Q: What does r2SCAN meta-GGA give for the (110) surface of strontium gallium tantalate (Sr₂GaTaO₆) in I4/m?
A: The surface energy is 1.35 J/m2.

Q: What does r²SCAN+rVV10 give for the (010) surface of Hg₂AgCsSi₂Te₆ in P1̄?
A: The adsorption energy of H2O by the try's functional is -0.47 eV.

Q: What does r2SCAN meta-GGA give for Hg₂Au₅Mg₄ in I4/mmm?
A: The net magnetic moment is 0.00 μB/atom.

Task: estimate the r2SCAN meta-GGA result for CuCo₂V in Fm3̄m.
Answer: net magnetic moment 0.00 μB/atom

Task: estimate the r2SCAN meta-GGA result for 14H-SiC in P3m1.
Answer: volume 10.3 Å³/atom
In the lab, it shows a volume of 10.35 Å³/atom (diffraction).

Task: estimate the r2SCAN meta-GGA result for IrRu₂W in Cmcm.
Answer: density 16.96 g/cm³, energy above competing phases -16 meV/atom, cohesive energy 7.16 eV/atom and states at Fermi level 0.65 per eV per atom

Task: estimate the r²SCAN+rVV10 result for Cd2SiAs2Br2 in I-42d.
Answer: volume 27.1 Å³/atom

Q: What does r2SCAN meta-GGA give for the (010) surface of CsGeOF in Pna2₁?
A: The surface energy is 0.22 J/m2.

Task: estimate the r2SCAN meta-GGA result for the (101̄4) surface of AlIr₂Ti₃B₄ in P6₃/mmc.
Answer: surface energy 2.57 J/m2

Q: What does r2SCAN meta-GGA give for NiMoP₈ in P3̄1c?
A: The density is 4.53 g/cm³, the energy above competing phases is 17 meV/atom, the cohesive energy is 4.05 eV/atom and the states at Fermi level is 0.14 per eV per atom.

Task: estimate the r2SCAN meta-GGA result for NaSiBO₄ in P1.
Answer: net magnetic moment 0.00 μB/atom

Task: estimate the r2SCAN meta-GGA result for WTaSi₄ in P4/mmm.
Answer: density 9.48 g/cm³, energy above competing phases 39 meV/atom, cohesive energy 6.11 eV/atom and states at Fermi level 0.18 per eV per atom

Task: estimate the r2SCAN meta-GGA result for ZrY₃O₆ in R3̄.
Answer: volume 14.5 Å³/atom

Task: estimate the HSE06 hybrid DFT result for AlInP₂ in Pmc2₁.
Answer: theoretical least direct gap 2.44 eV and theoretical band gap with spin-orbit coupling 2.18 eV
Measurements on Al0.5In0.5P (alloy, F-43m) find a smallest direct gap of 2.61 eV (film, 6e+17 carriers per cm³, p-type cladding layer in laser structure, photoreflectance). Measurements on In0.5Al0.5P (zincblende random alloy, F-43m) find a smallest direct gap of 2.6 eV (film, low-temperature optical absorption).

Q: What does optB86b-vdW give for BiBe in Pmma?
A: The net magnetic moment is 0.00 μB/atom.

Q: What does r2SCAN meta-GGA give for Ba₇Ge₄Te₅ in Pm?
A: The net magnetic moment is 0.00 μB/atom.